| formula | symmetry | case | functional | theoretical bandgap [eV] | measured |
|---|---|---|---|---|---|
| ZnInGaS4 | I-4, #82 | - | GGA-PBEsol | 1.82 | - |
| MgZnPb2Br8 | C2/m | -4.5% uniaxial strain along [010], other dimensions held | B1WC | 3.28 | - |
| rock-salt ScSe | Fm-3m | +2% biaxial strain in the (001) plane, other dimensions held | GW (G₀W₀@PBEsol) | 0.00 | - |
| LuAlCO | P63mc, #186 | - | HSE | 2.30 | - |
| chalcopyrite ZnSiAs2 | I-42d | - | r2SCAN50 | 3.80 | band gap = 1.7 eV (chalcopyrite, 300 K, direct) |
| NaCaClBr2 | Cmcm, #63 | - | DD-r2SCANH | 7.22 | - |
| AuCu2PSe4 | I-42m | - | HSEsol | 0.91 | - |
| ordered CdPbSe0.5Te1.5 | P3m1, #156 | - | TASK | 2.27 | - |
| MnHgCl2 | C2/m | +1.6% biaxial strain in the (010) plane | SOGGA11-X | 3.56 | - |
| LiAgAl2S4 | I-4, #82 | - | DFT-LDA | 2.73 | - |
| chalcopyrite AgAlS2 | I-42d | +2% uniaxial strain along [001], other dimensions held | HSE | 3.11 | unstrained AgAlS2 (chalcopyrite, I-42d): band gap = 3.13 eV |
| GeO2 | I41/amd | - | DFT-LDA | 2.21 | GeO2 (rutile, P42/mnm): band gap = 4.68 eV |
| Na2CaHfTe4 | P2/m, #10 | - | revM11 | 5.28 | - |
| Zn2SSe | P-4m2 | - | HSE | 2.79 | - |
| HfRhPtGa | I-4m2, #119 | - | HSE | 0.00 | - |
| BeZn2STe2 | Imm2 | - | HSE | 2.16 | - |
| TaPt | Pmma, #51 | uniaxial strain ∥ [001]: +2% | r²SCAN | 0.00 | unstrained TaPt (phase not stated): band gap = 0 eV (a metal, no gap) |
| ZnSiAsP | I212121, #24 | - | HSE | 1.84 | - |
| Ga3B4P7 | I-4m2, #119 | (100) in-plane biaxial strain of -1% | r²SCAN | 0.46 | - |
| NbAl2C2 | R-3m, #166 | - | HSE | 0.00 | - |
| LiO | P42/mnm, #136 | - | DD-RSH-CAM | 8.76 | LiO (P63/mmc): optical gap = 3.0 eV (powder, 295 K, UV/Vis diffuse reflectance) |
| Ni2SnSb | R-3m, #166 | - | GGA-PBEsol | 0.00 | - |
| ZrSi3C4 | P-4m2 | - | HSE | 1.35 | - |
| NaAuC2 | P4/mmm, #123 | - | DSH | 2.80 | - |
| TiVGe | I4/mmm, #139 | uniaxial strain ∥ [100]: +1% | HSEsol | 0.00 | - |
| fcc Ca | Fm-3m | +1.5% uniaxial strain along [111] | HSEsol | 0.00 | unstrained Ca (Fm-3m): band gap = 0 eV (a metal, no gap) |
| Pb2CdS3 | Immm, #71 | - | r²SCAN | 0.90 | - |
| HfZrTiSe6 | Cm | - | HSEsol+SOC | 0.41 | - |
| LiScPtSn | F-43m, #216 | - | AM05 | 0.85 | - |
| NbH | Cccm | - | HSE | 0.00 | - |
| H3SI | R3m | - | HSE06+D3 | 4.88 | - |
| VW2C2N | Amm2, #38 | using the NbW2C2N cell parameters | HSE | 0.00 | - |